Computed values

Formula; Symmetry; Case; Theory; Remark; Result; measured
CuF3; P6_322; ε_biax = -3% in the (10-10) plane; sX-LDA; -; calculated Eg^dir 0.463 eV; -
CaMgSbCl; R-3m; -; rVV10; -; calculated Eg^dir 1.839 eV; -
K2Cd2OSe2; C2/m; +3% biaxial strain in the (010) plane; MS-PBEl; -; calculated Eg^dir 1.526 eV; -
Cs6Te2SeS; P3; -; TM; -; calculated Eg^dir 1.869 eV; -
BaSeSO6; R3; ε_biax = -0.8% in the (0001) plane; HSE06+D3; -; "calculated Eg^dir 5.492 eV; elastic strain energy 0.806 meV atom⁻¹; mean in-plane stress (negative in compression) -0.269 GPa"; -
Cs2PtS2; Immm; -; HSE; -; "calculated Eg^dir 2.676 eV; directionally averaged hole effective mass (harmonic mean) 1.067 m0; isotropic shear modulus μ (Hill approximation) 16.56 GPa; Young's modulus E in the Hill approximation 42.74 GPa; Poisson's ratio (Voigt–Reuss–Hill average) 0.291; isotropic aggregate VP 3.071 km/s"; -
B3AlP3As; Amm2; under 1.5 GPa; HSE; -; calculated Eg^dir 0.740 eV; -
BaSnS3; C2/m; -; HSE; -; calculated Eg^dir 1.672 eV; -
BN; Fmm2; +3.6% shear, axes [001] and [010]; HSE; -; calculated Eg^dir 5.940 eV; BN (hexagonal layered, P63/mmc): smallest direct gap = 6.36 eV (film, 300 K, photocurrent excitation spectroscopy)
Y2CN2O2; P6_3/mmc; -; rev-vdW-DF2; -; calculated Eg^dir 3.781 eV; -
CdBe3STe3; R3m; -; B1WC; -; calculated Eg^dir 2.476 eV; -
KNaLiAs; R3m; -; HSE; -; calculated Eg^dir 0.567 eV; -
ordered In0.5Ga0.5As; Cm; -; GW (G0W0@r²SCAN); -; calculated Eg^dir 0.728 eV; In0.5Ga0.5As (alloy, F-43m): band gap = 0.75 eV
MgLa2GeO6; R-3; under 15 GPa; GW (G0W0@HSE06); -; calculated Eg^dir 6.797 eV; -
ordered MgS0.2Se0.8; I4/mmm; ε_biax = -0.75% in the (001) plane; CAM-B3LYP; doubtful: the k-mesh, or the interpolation on it, may be too coarse; calculated Eg^dir 6.516 eV; -
KYO2; P6_3/mmc; -; HISS; -; calculated Eg^dir 6.650 eV; -